Computed values

Task: estimate the Stillinger-Weber (force field) result for Cd4Zn2S3Se3 [P3m1].
Answer: elastic stiffness constant C44 31.66 GPa, ν_VRH 0.264, aggregate compressional wave velocity VP 4.636 km/s, vt (polycrystal) 2.624 km/s and Debye temperature from elastic constants 299.2 K

Q: What does MACE-MPA-0 (machine-learned potential) give for Al2Ga3Sb3As2 [R3m]?
A: The elastic stiffness constant C44 is 23.27 GPa, the ν_VRH is 0.290, the HV (empirical estimate) is 3.976 GPa, the aggregate compressional wave velocity VP is 4.330 km/s, the vt (polycrystal) is 2.356 km/s and the Debye temperature from elastic constants is 260.1 K.

Task: estimate the MACE-MPA-0 (machine-learned potential) result for wurtzite BeS.
Answer: elastic stiffness constant C44 44.98 GPa

Q: What does EAM (force field) give for CuCoNi [I4mm]?
A: The elastic stiffness constant C44 is 104.3 GPa, the ν_VRH is 0.304, the aggregate compressional wave velocity VP is 5.315 km/s, the vt (polycrystal) is 2.820 km/s and the Debye temperature from elastic constants is 418.5 K.

Q: What does MACE-MPA-0+D3(BJ) (machine-learned potential) give for indium gallium aluminum selenide (In2GaAlSe6) [P-6m2]?
A: The elastic stiffness constant C44 is 25.62 GPa, the ν_VRH is 0.395, the aggregate compressional wave velocity VP is 4.029 km/s, the vt (polycrystal) is 1.679 km/s and the Debye temperature from elastic constants is 195.0 K.

Q: What does EAM (force field) give for Fe2CoNi [P4mm]?
A: The elastic stiffness constant C44 is 96.79 GPa, the ν_VRH is 0.352, the aggregate compressional wave velocity VP is 4.912 km/s, the vt (polycrystal) is 2.345 km/s and the Debye temperature from elastic constants is 349.2 K.

Q: What does rigid-ion Morse (force field) give for Zn4GeSiO8 [I-4]?
A: The elastic stiffness constant C44 is 69.07 GPa, the ν_VRH is 0.363, the aggregate compressional wave velocity VP is 6.218 km/s, the vt (polycrystal) is 2.884 km/s and the Debye temperature from elastic constants is 425.9 K.

Task: estimate the MACE-MPA-0 (machine-learned potential) result for strontium hafnium niobium oxide (Sr3Hf2NbO9) [P4/mmm].
Answer: elastic stiffness constant C44 68.81 GPa, ν_VRH 0.271, aggregate compressional wave velocity VP 6.466 km/s, vt (polycrystal) 3.625 km/s and Debye temperature from elastic constants 498.3 K

Task: estimate the PET-MAD-S 1.6 (machine-learned potential) result for AgLi2HF2 [P-3m1].
Answer: elastic stiffness constant C44 6.54 GPa

Task: estimate the SevenNet-l3i5 (machine-learned potential) result for BiRuAl2O6 [R3].
Answer: elastic stiffness constant C44 69.92 GPa

Q: What does WC give for NaCl-type LaS?
A: The elastic stiffness constant C44 is 24.29 GPa, the ν_VRH is 0.290, the aggregate compressional wave velocity VP is 5.133 km/s, the vt (polycrystal) is 2.791 km/s and the Debye temperature from elastic constants is 317.7 K.
When it is measured, the Debye temperature is 276 K (calorimetric, low-temperature specific heat).

Q: What does PBE give for Ge9Sn [R3m]?
A: The elastic stiffness constant C44 is 35.21 GPa, the ν_VRH is 0.220, the HV (empirical estimate) is 5.725 GPa, the aggregate compressional wave velocity VP is 4.566 km/s, the vt (polycrystal) is 2.736 km/s and the Debye temperature from elastic constants is 306.9 K.

Task: estimate the PET-MAD-S 1.6 (machine-learned potential) result for InGaAlP3 [P3m1] (on the lattice of InGaAlAs3).
Answer: elastic stiffness constant C44 34.77 GPa, ν_VRH 0.182, aggregate compressional wave velocity VP 5.370 km/s, vt (polycrystal) 3.349 km/s and Debye temperature from elastic constants 377.3 K

Q: What does PET-OMat-S (machine-learned potential) give for Ca2Na4CS2 [P4/mmm]?
A: The elastic stiffness constant C44 is 15.51 GPa.

Q: What does PBEsol give for Cu2AgAl [Fm-3m]?
A: The elastic stiffness constant C44 is 77.18 GPa and the ν_VRH is 0.418.

Task: estimate the rev-vdW-DF2 result for Ru3Pt intermetallic [Pm-3m].
Answer: elastic stiffness constant C44 237.3 GPa, ν_VRH 0.243, aggregate compressional wave velocity VP 6.240 km/s, vt (polycrystal) 3.635 km/s and Debye temperature from elastic constants 498.8 K